First-principles data

| Formula | Space group | System | Functional | Remark | Work function Φ [eV] | observed |
|---|---|---|---|---|---|---|
| CaMg2Cu4 | - | (100) film, about 8 Å thick (on the ordered crystal's own axes), with Ni for the outermost Cu | HSE06 | - | 3.84 | - |
| Mn2FeB2 | P4/mbm | (101) surface, 6.4 Å film | BEEF-vdW | - | 4.50 | - |
| (110) Pt₂Pd₃Cu surface | P4/mmm | thickness t = 3.9 Å | HSE06 | - | 5.23 | - |
| (0001) TaGe₂ surface | P6₂22 | thickness t = 6.7 Å | PBEsol | - | 4.38 | - |
| Zr3TiTe8 | R-3m | sheet, 2 layers | HSE06+D3(BJ) | - | 4.96 | - |
| TbNiSb2 | P4/nmm | (100) surface, 8.6 Å film | HSE06 | - | 3.92 | - |
| (101̄0) MgZn2-type YRu₂ surface | - | thickness t = 9.0 Å | r2SCAN | - | 3.07 | - |
| (100) Rh₃Ga surface | Pmmn | thickness t = 8.7 Å | rev-vdW-DF2 | - | 5.16 | - |
| (112̄0) CsPo surface | P6₃/mmc | thickness t = 9.3 Å | PBEsol | doubtful | 3.16 | - |
| (100) NbSn₂ surface | I4/mmm | thickness t = 3.6 Å | HSE06 | - | 4.33 | - |
| YbRu2Si2 | - | (100) film, about 8 Å thick | LDA | - | 4.57 | - |
| C | P6/mmm | 2D sheet, 4 layers thick | PBEsol | doubtful | 4.32 | C (graphene, P63/mmc): work function = 4.6 eV (monolayer) |
| (100) BaMg₂AuAg surface | I4mm | thickness t = 8.9 Å | r2SCAN+SOC | - | 3.24 | - |
| (101) Zr₅AlPb₂ surface | I4/mcm | thickness t = 7.4 Å | HSE06 | - | 3.50 | - |
| (100) SrFeRhAs₂ surface | I4̄m2 | thickness t = 6.0 Å | r2SCAN+rVV10 | - | 3.78 | - |
| (100) BaAgCuSb₂ surface | P4/nmm | thickness t = 9.4 Å | optB88-vdW | - | 4.01 | - |
| (100) V₇Ru surface | I4/mmm | thickness t = 4.2 Å | r2SCAN | - | 4.68 | - |
| (100) CaRhSiN surface | P4/nmm | thickness t = 5.8 Å | GAM | doubtful | 3.66 | - |
| YScAuAg | - | (110) slab, approximately 10 Å thick, with Cu on the outermost Ag sites | r2SCAN | - | 3.39 | - |
| (100) VFePt₂ surface | Pmmn | thickness t = 8.6 Å | PBEsol | doubtful | 5.09 | - |
| (001) Rh₅In₆ surface | Immm | thickness t = 13.6 Å | HSEsol | - | 4.57 | - |
| (101̄1) Ag₂CuAl₂ surface | R3̄m | thickness t = 4.9 Å | HSE06 | - | 4.28 | - |
| (001) Ba₂Sr₂Ca₃ surface | P1̄ | thickness t = 17.4 Å | SOGGA | - | 2.61 | - |
| MgHf₂Ni₂ | - | (100) slab, ~7 Å thick, indexed on the ordered crystal's axes, outermost Hf replaced by Ti | HISS | doubtful | 3.93 | - |
| (100) Zr₂Al₃ surface | Fdd2 | thickness t = 4.8 Å | HSE06 | - | 3.88 | - |
| Sn₃Se₄ | - | 2D sheet | PBEsol | - | 5.07 | - |
| (101) ordered MgIn₀.₈Al₀.₂ surface | P4/mmm | thickness t = 9.4 Å | r2SCAN+SOC | - | 3.88 | - |
| (100) TiTa₂NbC₄ surface | I4̄m2 | thickness t = 11.0 Å | PBEsol | - | 3.70 | - |
| Fe₄Al₃ | - | (001) slab, approx. thickness: 10 Å, orientation: {100} (parent cubic basis), substitution: Si for outermost Al | r2SCAN | - | 4.53 | - |
| RuRh2 | I4/mmm | (001) surface, 11.3 Å film | HSE06 | - | 4.74 | - |
| (010) Ru₄Ni surface | Immm | thickness t = 5.5 Å | optB86b-vdW | - | 5.10 | - |
| (100) LaPdSb₂ surface | P4/nmm | thickness t = 9.0 Å | optB88-vdW | - | 3.89 | - |